According to DFT-PBEsol, GdCdAsO (space group P4/nmm) ((001) plane strained biaxially by -2.4%, remaining dimensions unchanged) has a magnetic moment of 1.75 Bohr magnetons per atom.
According to DFT-r2SCAN, DyRu2Si2 (space group I4/mmm) has a magnetic moment of 0.96 Bohr magnetons per atom.
According to DFT-HSE06, ZrVS3Se (space group Pm) (+0.75% strain applied along the [010] axis) has a magnetic moment of 0.17 Bohr magnetons per atom.
According to r2SCAN+rVV10, Fe2Pt5Zn (space group I4/mmm) (FM) has a magnetic moment of 0.92 Bohr magnetons per atom.
According to SCAN0, LiTbNiSn (space group F-43m) has a magnetic moment of 1.50 Bohr magnetons per atom.
At the TASK level, MnNiSb2 (space group P-3m1) (remark: not the ground state) shows a magnetic moment of 1.11 Bohr magnetons per atom.
According to DFT-r2SCAN, WCo3 (space group R-3m) has a magnetic moment of 0.36 Bohr magnetons per atom.
At the DFT (LDA) level, NbFeIrNi (space group Pmmm) shows a magnetic moment of 0.39 Bohr magnetons per atom.
At the BEEF-vdW level, Mn3Fe3Co2Pt2 (space group P4mm) (on the lattice of Mn3Fe3Co2Ni2) (remark: doubtful) shows a magnetic moment of 0.97 Bohr magnetons per atom.
At the DFT-r2SCAN level, Mo2Ag3Co3 (space group Amm2) shows a magnetic moment of 0.60 Bohr magnetons per atom.
At the DFT-PBEsol level, TiVO4 (space group I-4m2) (ε_biax = -0.75% in the (001) plane) shows a magnetic moment of 0.16 Bohr magnetons per atom.
According to DFT-r2SCAN, GdAgAl4Ge2 (space group R-3m) has a magnetic moment of 0.90 Bohr magnetons per atom.
At the SCAN+rVV10 level, Fe2CoNi9 (space group P4/mmm) shows a magnetic moment of 1.21 Bohr magnetons per atom.
At the DFT-r2SCAN level, FeNiAs (space group P-62m) (up-up-down spin configuration) shows a magnetic moment of 0.32 Bohr magnetons per atom.
At the PBEsol+SOC level, LaNiNb2O7Cl (space group P4/mmm) shows a magnetic moment of 0.11 Bohr magnetons per atom.
At the PBEsol+SOC level, FrCrSe2 (space group R-3m) shows a magnetic moment of 0.75 Bohr magnetons per atom.
At the mBEEF level, Fe4Sb5O13 (space group P-1) (remark: not the ground state) shows a magnetic moment of 0.86 Bohr magnetons per atom.
According to PBEsol+SOC, RuFe2ZnC (space group P4/mmm) (+1.2% strain applied along the [001] axis) has a magnetic moment of 0.77 Bohr magnetons per atom.
According to HSE03, CuCo5 (space group Cmmm) ((100) plane strained biaxially by +2.25%, remaining dimensions unchanged) has a magnetic moment of 1.62 Bohr magnetons per atom.
At the rSCAN level, Fe2Co2Al7 (space group C2/m) shows a magnetic moment of 0.45 Bohr magnetons per atom.
According to WC, D019 Fe3Ga (ε_biax = +3% in the (0001) plane) has a magnetic moment of 1.58 Bohr magnetons per atom.
At the DFT-PBEsol level, TbRu2GeC (space group Cmcm) shows a magnetic moment of 1.21 Bohr magnetons per atom.
At the DFT-HSE06 level, CrSBr (space group Pmmn) shows a magnetic moment of 1.00 Bohr magnetons per atom. Experimentally, it has a saturation moment per atom of 0.9167 μB (orthorhombic layered van der Waals, single crystal, in a saturating field, magnetization).
At the GAM level, Ni3Pt4Cu (space group P4/mmm) shows a magnetic moment of 0.49 Bohr magnetons per atom.
According to LAK, Sr2FeCrSe6 (space group Fm-3m) (at 4 GPa) has a magnetic moment of 0.74 Bohr magnetons per atom.
According to DFT (LDA), CoPt2Pd2 (space group I4/mmm) has a magnetic moment of 0.56 Bohr magnetons per atom.
At the vdW-DF-C09 level, Fe2PtPd3Ir2 (space group Pmmm) shows a magnetic moment of 1.00 Bohr magnetons per atom.
According to WC, Fe2Co7Pt3 (space group Cm) has a magnetic moment of 1.52 Bohr magnetons per atom.
At the DFT-HSE06 level, Ag2CoI4 (space group P-42m) (up-up-down spin configuration) shows a magnetic moment of 0.14 Bohr magnetons per atom.
At the DFT-PBEsol level, SmScSi (space group I4/mmm) shows a magnetic moment of 2.02 Bohr magnetons per atom.
At the DFT-r2SCAN level, MgV2O4 (space group Cmcm) (FM) shows a magnetic moment of 0.57 Bohr magnetons per atom.
At the rev-vdW-DF2 level, Mo3MnSe8 (space group R-3m) (lattice parameters set to Cr3MnSe8 values) shows a magnetic moment of 0.19 Bohr magnetons per atom.